Simulation summary

crystal & symmetry & case & method & remark & result & experimental value \\
\hline
ordered ZnGa0.5Al0.5 & C2/m & (001) plane strained biaxially by +2.4% & r2SCAN-L & doubtful: the k-mesh, or the interpolation on it, may be too coarse & density of states within about 0.2 eV of the Fermi energy 0.310 states/eV per atom; average vF 13.25 10⁵ m/s & - \\
Cd3Hg2Te6Zn & P3m1 & - & GGA-PBEsol & - & stiffness matrix element C44 12.45 GPa; Hill-averaged Poisson ratio 0.346; polycrystalline longitudinal elastic wave velocity vl 3.079 km s⁻¹; transverse acoustic velocity vT in polycrystalline form 1.494 km s⁻¹; elastic-constant Debye temperature TD 155.8 K & - \\
O3Pd5S5 & Cm & cell parameters taken from Ni5S5O3 & LDA & - & density of states within about 0.4 eV of the Fermi energy 0.400 states/eV per atom & - \\
As4CaNiPdSr & P1 & -0.5% axial strain in the [100] direction & r²SCAN & - & density of states within about 0.4 eV of the Fermi energy 0.366 states/eV per atom; elastic strain energy 0.113 meV per atom; uniaxial normal stress (compression negative) -0.311 GPa & - \\
AgCu2Zn & P4/mmm & - & PET-OMat-S (machine-learned potential) & without LO-TO splitting & top zone-centre optical mode 203 cm^-1 & - \\
LaCrS3 & R-3 & - & r2SCAN+rVV10 & - & magnetic moment per atom 0.00 μB per atom & - \\
Rb3TaTe4 & I-43m & - & MS1 & - & CBM effective mass 0.86 m_0 & - \\
C38H40Cl6N6O2S2 & P-1 & pressurized to 2 GPa & PET-OMAD-S+D3(BJ) (machine-learned potential) & - & volume per atom 9.1 Å³/atom & C38H40Cl6N6O2S2 (P-1) at ambient pressure: volume = 11.05 Å³/atom (173 K, diffraction) \\
Ga2BAs3 & Cmc21 & - & GGA-PBEsol & doubtful: the gap is so narrow that the bands may be inverted & CBM effective mass 0.17 m_0 & - \\
KIrS2 & P-3m1 & - & GGA-PBEsol & - & stiffness matrix element C33 111.5 GPa; stiffness matrix element C44 31.02 GPa; Hill-averaged Poisson ratio 0.273; polycrystalline longitudinal elastic wave velocity vl 4.646 km s⁻¹; transverse acoustic velocity vT in polycrystalline form 2.598 km s⁻¹; elastic-constant Debye temperature TD 317.6 K & - \\
LaSn2Zn & P2_1/m & - & r²SCAN & doubtful: it includes the strain energy of another functional's geometry & ΔHf -0.50 eV per atom & - \\
MoS8Ti2Zr & P2/m & cell parameters taken from Ti2ZrMoSe8 & rVV10 & - & mean NN distance 2.496 Å; average S-site bond length (3 nearest neighbors) 2.515 Å & - \\
Ba2S3Zn & Pnma & - & r2SCAN+rVV10 & - & hole eff. mass (directional harmonic avg.) 0.770 m_0 & - \\
Hf4S3Se7Sn & P3m1 & -1.6% axial strain in the [1-100] direction & PBE0 & - & theoretical E_gap 1.48 eV & - \\
BCuN4Si4 & P-43m & - & LDA & doubtful: it includes the strain energy of another functional's geometry & ΔHf 1.07 eV per atom & - \\
AsPb & C2/m & -3% axial strain in the [001] direction & optB88-vdW & - & density of states within about 0.4 eV of the Fermi energy 0.206 states/eV per atom & - \\